DFT results

When Na2CdGe2Se6 (Cc) is measured, the volume is 27.11 Å³/atom (296 K, diffraction). We ran DFT (LDA) on Na2CdGe2Se6 (Cc) and found that its volume per atom is 25.8 A^3/atom. When nickel oxide (Fm3̄m) is calculated with r²SCAN+U (remark: in its own antiferromagnetic order), the net magnetization is 0.00 Bohr magnetons per atom. When CuHg(SeO3)2 (P21/c) is calculated with vdW-DF-cx, the formation enthalpy is -0.69 eV/atom. In the lab, AuTeI (P21/c) shows a = 7.313, b = 7.624, c = 7.255 Å (crystal structure determination, on the paper's own axes). We ran DFT-r2SCAN on AuTeI (P2₁/c) and found that its lattice constant a is 7.655 angstrom, its lattice parameter b is 7.823 angstrom, its unit-cell edge length c is 7.340 angstrom and its crystallographic angle β is 105.94 deg. When LaH2 (Fm-3m) is measured, a = 5.667 Å (fluorite, X-ray diffraction). We ran HSEsol on cubic lanthanum dihydride and found that its lattice constant a is 5.611 angstrom. We ran DFT-HSE06 on LiFePO4 (Pnma) and found that its high-frequency dielectric constant ε_∞ is 2.90. Experiment gives Sn3N4 (Fd-3m) a bulk modulus of 149 GPa (γ, spinel, equation of state). We ran SCAN on spinel tin nitride (Fd3̄m) and found that its B_0 is 185 GPa. Experimentally, MgF2 (P42/mnm) has a volume of 10.87 Å³/atom (diffraction). When sellaite (magnesium fluoride) is calculated with MS2, the volume per atom is 10.8 A^3/atom. When Cs2HfF6 (P-3m1) is calculated with DFT-PBEsol (remark: the highest of several in any direction), the ω_LO(Γ) is 523 cm^-1. In experiments on AgAlTe2 (I-42d), the volume is 29.31 Å³/atom (diffraction). When AgAlTe2 (I-42d) is calculated with DFT (LDA), the volume per atom is 29.0 A^3/atom. Experimentally, TiS3 (P21/m) has a highest zone-centre phonon of 559 cm⁻¹ (298 K, Ag mode, Raman). When titanium trisulfide (P2₁/m) is calculated with HSE06+D3 (remark: without LO-TO splitting), the maximum zone-center phonon frequency (no LO-TO splitting) is 589 cm^-1. When chalcopyrite AgFeSe₂ (I4̄2d) is calculated with r²SCAN+rVV10, the formation enthalpy is -0.28 eV/atom.